Computed values

compound; symmetry; system; method; remark; result; expt.
W2IrNi intermetallic; P4/mmm; -; DFT-HSE06; -; "elastic stiffness coefficient c13 233.6 GPa; elastic stiffness coefficient c33 509.9 GPa; elastic stiffness coefficient c44 193.2 GPa; ν (Hill average) 0.294; aggregate compressional wave velocity V_P 5.395 km/s; aggregate shear-wave velocity V_S 2.914 km/s"; -
TiNb2WN4 (titanium niobium tungsten nitride); Pmm2; -; PET-OMAD-S (machine-learned potential); -; "G_VRH 170.1 GPa; VRH Young's modulus 429.1 GPa; ν (Hill average) 0.262; aggregate compressional wave velocity V_P 7.323 km/s; aggregate shear-wave velocity V_S 4.161 km/s; elastic-constant Debye temperature T_D 639.1 K"; -
In3Ga2AlSb6 (indium gallium aluminum antimonide); P-4m2; -; DFT-r2SCAN; -; m_e* 0.02 m₀; -
CdHgSeTe; R3m; -; DFT-PBEsol; without LO-TO splitting; highest phonon wavenumber at q = 0 (without LO–TO splitting) 160 cm⁻¹; -
Zr2V3Cr intermetallic; R-3m; -; DFT-PBEsol; -; average volume per atom 15.6 Å3/atom; -
wurtzite ZnS; P63mc; -; DFT-PBEsol; -; "orientationally averaged electronic relative permittivity ε_r,∞ 6.029; long-wavelength refractive index n_∞ averaged over polarisation directions 2.455; birefringence Δn (n_e − n_o) 0.026"; "ZnS (cubic, F-43m): refractive index = 2.36 (polycrystal, at 600 nm, CVD, hot isostatically pressed, multispectral grade); ZnS (phase not stated): electronic permittivity = 5.13; ZnS (wurtzite, P63mc): size of the birefringence = 0.004 (single crystal, at 1400 nm)"
LuMgNO; P4/mmm; -; vdW-DF2; doubtful: it includes the strain energy of another functional's geometry; formation enthalpy -2.42 eV per atom; -
SrCaMgBiSb; Cmc21; -; PET-OMAD-S (machine-learned potential); -; K_0 34 GPa; -
Au3CuAg2 intermetallic; C2/m; uniaxial strain ε = -1.5% along [010]; PET-MAD-S 1.6 (machine-learned potential); -; "E_strained − E_unstrained 0.663 meV/atom; longitudinal stress in uniaxial tension (+) or compression (−) -0.800 GPa"; -
HfTeH2; R3m; -; TM; -; formation enthalpy -0.62 eV per atom; -
MgZn2Se3 (magnesium zinc selenide); I-4m2; (001) in-plane biaxial strain of -2%; PET-OMat-S (machine-learned potential); -; "E_strained − E_unstrained 4.140 meV/atom; avg. in-plane stress (+ = tension) -1.365 GPa"; -
Ba2CuO2F2; I4/mmm; -; WC; -; "mean density of states in a window of roughly ±0.2 eV centred on E_F 0.109 states/eV per atom; G_VRH 40.27 GPa; VRH Young's modulus 105.3 GPa; elastic stiffness coefficient c11 177.2 GPa; elastic stiffness coefficient c12 64.69 GPa; elastic stiffness coefficient c13 50.38 GPa"; -
La4Zn4Ge2InSn; Imm2; -; DFT-r2SCAN; -; formation enthalpy -0.68 eV per atom; -
Cd4Mg2STe5; P3m1; -; PET-OMAD-S (machine-learned potential); -; average volume per atom 32.1 Å3/atom; -
rutile VO2; P42/mnm; biaxially strained by +1.5% in the (110) plane, cell otherwise fixed; DFT-HSE06; doubtful; calculated electronic band gap 0.23 eV; unstrained VO2 (monoclinic, P21/c): band gap = 0.7 eV (low-temperature semiconducting phase)
alpha-GeSe; Pnma; -; DFT-HSE06; -; calculated electronic band gap 1.41 eV; band gap = 1.08 eV (indirect)
Ir2C; Pnnm; -; r2SCAN+rVV10; -; average volume per atom 12.0 Å3/atom; -
Mg2AsN3; Cmc21; -; DFT-r2SCAN; -; average volume per atom 12.0 Å3/atom; -
HfSn3S7Se; P3m1; -; r2SCAN+rVV10; -; average volume per atom 23.3 Å3/atom; -
MoF3 (molybdenum fluoride); R-3c; -; r2SCAN+rVV10; "not the ground state; doubtful: it relaxed to a cell whose proportions differ from the given one's by over 8%"; highest spin magnetic moment among all atomic sites 2.011 μB; ordered moment = 3 μB (distorted ReO3 type, for Mo)
CsBaP; P4/nmm; -; PET-OMat-S+D3(BJ) (machine-learned potential); -; "G_VRH 7.29 GPa; VRH Young's modulus 19.39 GPa; elastic stiffness coefficient c11 28.48 GPa; elastic stiffness coefficient c12 21.13 GPa; elastic stiffness coefficient c13 9.47 GPa; elastic stiffness coefficient c33 35.01 GPa"; -
ZrSiC2; P3m1; -; PET-OMat-S+D3(BJ) (machine-learned potential); without LO-TO splitting; highest phonon wavenumber at q = 0 (without LO–TO splitting) 781 cm⁻¹; -
LaPtZnAl2 intermetallic; I4mm; -; SevenNet-l3i5 (machine-learned potential); -; average volume per atom 20.2 Å3/atom; -
rutile SnO2; P42/mnm; at 4.5 GPa; DFT-r2SCAN; without LO-TO splitting; highest phonon wavenumber at q = 0 (without LO–TO splitting) 790 cm⁻¹; SnO2 (rutile, P42/mnm) at ambient pressure: highest zone-centre phonon = 777 cm⁻¹ (single crystal, B2g mode)
AuInPd intermetallic; F-43m; -; DFT-HSE06; -; average volume per atom 21.0 Å3/atom; -
ZnO; R3m; -; r2SCAN+D4; -; average volume per atom 11.7 Å3/atom; ZnO (P63mc): volume = 11.90 Å³/atom (293 K, diffraction)
Na2SrS2 (sodium strontium sulfide); P-3m1; -; mTASK; doubtful; harmonic mean of the directional hole effective masses 2.328 m₀; -
Sn3Zn3Te5Se; Cm; -; r2SCAN+rVV10; -; ⟨d_NN⟩ (Sn site, 4-fold coordination) 2.867 Å; -
In3BAs4; Pmm2; -; MACE-MPA-0 (machine-learned potential); -; lowest q = 0 optical phonon frequency ν_opt (minus sign if imaginary) 47.81 cm⁻¹; -
CdHfN2 (cadmium hafnium nitride); R-3m; -; DFT (LDA); doubtful; harmonic mean of the directional hole effective masses 0.585 m₀; -
Y2Se3 (yttrium selenide); C2/m; (001) in-plane biaxial strain of +3%; SCAN0; -; calculated smallest direct gap 3.451 eV; -
Nb2VMn3Al6 intermetallic; Imm2; -; MACE-MPA-0 (machine-learned potential); -; "aggregate shear-wave velocity V_S 2.761 km/s; elastic-constant Debye temperature T_D 386.5 K"; -